DFT results

ordered In0.5Ga0.5Se (R3m, #160) | SevenNet-0+D3(BJ) (machine-learned potential) (remark: without LO-TO splitting) | highest Γ-point phonon frequency: 254 cm-1
ordered AlP0.8As0.2 (Imm2, #44), -1% uniaxial deformation along [100] | WC | atomic volume: 21.1 Å³ per atom
ordered CdSe0.5Te0.5 (P-3m1, #164) | DFT (r2SCAN) | density of states within about 0.4 eV of the Fermi energy: 0.191 states/eV per atom
CdHgBiCl (P3m1, #156), 0.5 GPa | DFT (PBE) | density of states within about 0.2 eV of the Fermi energy: 0.261 states/eV per atom
ordered ZnSe0.5Te0.5 (R-3m, #166) | PET-MAD-S 1.6 (machine-learned potential) | atomic volume: 21.1 Å³ per atom
merenskyite (palladium ditelluride) | rev-vdW-DF2 | atomic volume: 24.7 Å³ per atom [measured: volume 23.90 Å³/atom (113 K, diffraction)]
MoFeP2 (P-3m1, #164) | SevenNet-l3i5 (machine-learned potential) | formation enthalpy: -0.56 eV/atom
CoCaCr4O8 (F-43m, #216) | DFT (r2SCAN) (remark: not the ground state) | formation enthalpy: -2.37 eV/atom
Ba2ZrRuO6 (Fm-3m) | DFT (PBEsol) | lowest zone-centre optic mode frequency (negative when imaginary): 114.0 cm-1
SnO (Cmce), started as Cmce (form 1) | rev-vdW-DF2 | theoretical energy gap: 1.33 eV [measured: SnO (P4/nmm): band gap 0.7 eV]
Hg5Se4Te (I-4m2) | PET-OMat-S+D3(BJ) (machine-learned potential) | G_VRH: 13.32 GPa | Hill-averaged Young's modulus: 36.44 GPa | elastic stiffness coefficient c11: 69.54 GPa | elastic stiffness coefficient c12: 27.17 GPa | elastic stiffness coefficient c13: 41.17 GPa | elastic stiffness coefficient c33: 54.62 GPa
ordered HgS0.25Se0.75 (Cm, #8) | Stillinger-Weber (force field) | atomic volume: 27.3 Å³ per atom